{"formula": "MnPS3 (manganese thiophosphate)", "sg": "C2/m, monoclinic", "xc": "DFT-r2SCAN", "maximum local moment m_max [μ_B]": 4.36, "net magnetization [T]": 0.00, "energy advantage of parallel spin alignment over the best alternative arrangement [meV per magnetic atom]": -54, "experimental value": "ordered moment = 4.43 μB (for Mn, by neutron diffraction)"}
{"formula": "ordered Sn0.5Ge0.5O", "sg": "Pmma, orthorhombic", "xc": "DD-r2SCANH with spin-orbit coupling", "bandgap difference (lowest direct − fundamental, DD-r2SCANH) [eV]": 0.02}
{"formula": "EuAuSi", "sg": "Imm2, orthorhombic", "xc": "DFT-r2SCAN", "D_calc [g/cm3]": 9.81, "formation energy with respect to competing phases [meV atom⁻¹]": 18, "energy of cohesion [eV/atom]": 4.19, "density of states at the Fermi energy [per eV per atom]": 0.52}
{"formula": "CsRbS", "sg": "Pnma, orthorhombic", "xc": "r2SCAN+rVV10", "D_calc [g/cm3]": 3.82, "formation energy with respect to competing phases [meV atom⁻¹]": -22, "energy of cohesion [eV/atom]": 2.84}
{"formula": "PmMg3Bi3", "sg": "P63/mmc, hexagonal", "xc": "DFT-r2SCAN", "remark": "4f moments left out", "net spin moment [Bohr magnetons per atom]": 0.00}
{"formula": "Na2GaAlC2", "sg": "P-4m2", "xc": "diffusion Monte Carlo on cohesion (with LDA's fixed nodes)", "DMC cohesive energy [eV/atom]": 3.69}
{"formula": "Cs2Zr(PO4)2", "sg": "P-3m1, trigonal", "xc": "r2SCAN+rVV10", "volume per atom [Å³/atom]": 18.5}
{"formula": "TbAuIn", "sg": "P-62m, hexagonal", "xc": "DFT-PBE", "D_calc [g/cm3]": 11.15, "formation energy with respect to competing phases [meV atom⁻¹]": -48, "density of states at the Fermi energy [per eV per atom]": 0.39}
{"formula": "Li4Cr3MoO8", "sg": "R-3m", "xc": "DFT-HSE06", "E_f [eV/atom]": -2.20}
{"formula": "LuNiB4", "sg": "Cmmm, orthorhombic", "xc": "DFT-PBE", "net spin moment [Bohr magnetons per atom]": 0.00}
{"formula": "CsAlMo2O8 (caesium aluminium molybdate)", "sg": "P-3m1, trigonal", "xc": "DFT-r2SCAN", "shear modulus μ [GPa]": 26.3, "tensile modulus [GPa]": 64}
{"formula": "V3Cr2OsSi2", "sg": "Pmm2", "case": "no spin", "xc": "DFT-r2SCAN", "E_f [eV/atom]": -0.43}
{"formula": "Fe2CrSbO6", "sg": "P1, triclinic", "xc": "r2SCAN+U", "maximum local moment m_max [μ_B]": 3.41, "net magnetization [T]": 0.53, "energy advantage of parallel spin alignment over the best alternative arrangement [meV per magnetic atom]": -30.5}
{"formula": "CsRbO", "sg": "Pnma, orthorhombic", "xc": "HSE06, on r2SCAN's cells", "pressure coefficient of the HSE06 band gap [meV per GPa]": 384.8}
{"formula": "Y3Fe8Al", "sg": "R3m, rhombohedral", "xc": "DFT-r2SCAN", "volume per atom [Å³/atom]": 16.0}
{"formula": "PbC6ClF", "sg": "P1, triclinic", "xc": "r2SCAN+rVV10", "volume per atom [Å³/atom]": 14.0}
{"formula": "VO(OH) (vanadium(III) oxyhydroxide)", "sg": "P-1, triclinic", "xc": "r2SCAN+U+rVV10", "volume per atom [Å³/atom]": 9.1}
{"formula": "PH3S", "sg": "P-1, triclinic", "xc": "r2SCAN+rVV10", "D_calc [g/cm3]": 1.51, "formation energy with respect to competing phases [meV atom⁻¹]": 33, "energy of cohesion [eV/atom]": 2.81}
{"formula": "NaCrI3", "sg": "Pnma, orthorhombic", "xc": "r2SCAN+rVV10", "volume per atom [Å³/atom]": 31.4}
{"formula": "Lu2BiOF7", "sg": "Cm, monoclinic", "xc": "DFT-HSE06", "volume per atom [Å³/atom]": 14.4}
{"formula": "FeRuAl2", "sg": "I4/mmm, tetragonal", "xc": "DFT-r2SCAN", "E_f [eV/atom]": -0.47}
{"formula": "CrMoF6", "sg": "P321, trigonal", "xc": "r2SCAN+U", "D_calc [g/cm3]": 4.18, "formation energy with respect to competing phases [meV atom⁻¹]": 59}
{"formula": "hexagonal perovskite barium nickel trioxide", "xc": "r2SCAN+rVV10", "bulk modulus [GPa]": 104}
{"formula": "KCrP2S7", "sg": "C2, monoclinic", "xc": "DFT-PBE", "computed direct gap Eg^dir [eV]": 1.67}
{"formula": "InRh3Se3", "sg": "R-3m", "xc": "a learned potential, on a structure that the potential relaxed and DFT didn't", "V_MLIP (MLIP-relaxed geometry, not DFT-relaxed) [Å³/atom]": 17.82, "energy of formation ΔEf from a machine-learned interatomic potential at the geometry optimized with that potential rather than DFT [eV/atom]": -0.278, "MLIP energy above competing phases (MLIP-relaxed structure, no DFT relaxation) [meV atom⁻¹]": 252}
{"formula": "KPb2ReO6", "sg": "P21/m, monoclinic", "xc": "DFT-r2SCAN", "volume per atom [Å³/atom]": 20.6}
{"formula": "K2CdSiS4", "sg": "I-42m", "xc": "the Bethe-Salpeter equation (on r2SCAN's bands)", "S1 exciton binding energy (BSE) [eV]": 0.789, "first bright exciton energy above S1 [meV]": 0.000, "total oscillator strength per unit volume of the lowest-energy bright exciton [per nm³]": 0.57, "oscillator strength of the first bright exciton along its strongest polarization direction [per nm³]": 0.9, "singlet–triplet exchange splitting of the lowest exciton [meV]": 404.6}
{"formula": "Cs5AuBi2", "sg": "I4/mcm", "xc": "DFT-HSE06", "computed band-gap energy [eV]": 0.94}
{"formula": "zircon-type scandium orthovanadate", "sg": "I41/amd, tetragonal", "xc": "DFT-PBE", "net spin moment [Bohr magnetons per atom]": 0.00}
{"formula": "BaAl2Ge4", "sg": "I4/mmm", "xc": "DFT-r2SCAN", "E_f [eV/atom]": -0.27}
{"formula": "Li2Fe3RuO8", "sg": "P63mc, hexagonal", "xc": "r2SCAN+U", "spin polarisation of the current along its most favourable direction [%]": 0.0, "maximum altermagnetic spin splitting [eV]": 0.00, "mean altermagnetic band splitting [eV]": 0.000, "stabilization energy of the best altermagnetic state over the best non-altermagnetic state [meV per magnetic atom]": -28.1}
{"formula": "Li2CrO4 (dilithium chromate)", "sg": "I-42d, tetragonal", "xc": "r2SCAN+U", "volume per atom [Å³/atom]": 11.5, "experimental value": "Li2CrO4 (R-3): volume = 12.68 Å³/atom (diffraction)"}